Formula, Space group, Case, Theory, Remark, Result, measured
C15 Cr2Nb, -, pressurized to 3 GPa, r²SCAN, -, lattice parameter a 6.870 angstrom; D_calc 8.067 g cm⁻³; average nearest-neighbor distance 2.569 angstrom; shortest center-to-vertex distance in the Nb coordination polyhedron 2.848 angstrom; longest Nb bond length in the first coordination shell 2.975 angstrom; ΔV/V -1.183 %, "Cr2Nb (C15, Fd-3m) at ambient pressure: density = 7.7 g/cm³ (298 K); Cr2Nb (Fd-3m) at ambient pressure: a = 6.99 Å"
C28H26N4S4, "P-1, #2", pressurized to 4.5 GPa, r²SCAN+D3(BJ), -, theoretical bandgap energy 0.70 eV, -
In2ZrSe3, P21/m, "+2.4% biaxial strain in the (010) plane, other dimensions held", LDA, doubtful: the gap is so narrow that the bands may be crossed or inverted, theoretical Eg^dir 0.096 eV, -
Ti3Nb2ZrGe2Si, "Amm2, #38", -, GGA-PBEsol, -, D(E) averaged from about 0.2 eV below to about 0.2 eV above EF 0.357 states/eV per atom, -
ordered Mg0.5Hg0.25Zn0.25S, "R3m, #160", -, HSE, -, cell volume per atom 22.8 Å3/atom, -
C8H5ClP4, P-1, -, r²SCAN+D3(BJ), -, electron effective mass 1.70 m_0, -
GeI3F, Pnma, at 4.5 GPa, B3PW91, -, theoretical Eg^dir 3.058 eV, -
Pt, R-3m, -, MS-PBEl, -, D(E) averaged from about 0.2 eV below to about 0.2 eV above EF 1.703 states/eV per atom; avg. Fermi velocity vF 3.805 10⁵ m/s; E − E_fcc 44.94 meV/atom, -
hafnium tantalum aluminum carbide (HfTa2AlC4), "P1, #1", "P1 configuration, 50% heteroatomic pairs", r²SCAN, -, D(E) averaged from about 0.4 eV below to about 0.4 eV above EF 0.169 states/eV per atom; relative energy vs. C2/m ordering -2.394 meV/atom, -
Ca2Al3GaSe8, Pm, -, GGA-PBEsol, -, directional harmonic mean hole mass ⟨1/mh*⟩⁻¹ 0.577 m_0, -
Sc6Zn5In, Cmmm, -, PET-MAD-S 1.6 (machine-learned potential), -, shear modulus (VRH average) 41.04 GPa; E_VRH 103.7 GPa; Poisson's ratio from the Hill-averaged bulk and shear moduli 0.263; vL (polycrystal) 4.996 km s⁻¹; vt (polycrystal) 2.833 km s⁻¹; Debye temperature (elastic) 349.9 K, -
CuS2TaO7, "Cmcm, #63", -, r²SCAN, doubtful: it includes the strain energy of another functional's geometry, E_f -1.62 eV atom⁻¹, -
Ta-Mo-Ni-Al compound TaMoNiAl, "F-43m, #216", -, LDA, -, D(E) averaged from about 0.2 eV below to about 0.2 eV above EF 0.497 states/eV per atom; avg. Fermi velocity vF 2.535 10⁵ m/s, -
InB4Sb5, "Imm2, #44", -, PET-OMat-S (machine-learned potential), -, cell volume per atom 21.1 Å3/atom, -
cobalt palladium telluride (Co3PdTe8), "C2/m, #12", -1.6% axial strain in the [010] direction, r²SCAN, -, D(E) averaged from about 0.4 eV below to about 0.4 eV above EF 0.450 states/eV per atom; strain energy per atom 1.544 meV/atom; uniaxial normal stress (compression negative) -1.239 GPa, -
La2CoIn8, P4/mmm, -, GGA-PBEsol, -, E_f -0.39 eV atom⁻¹, -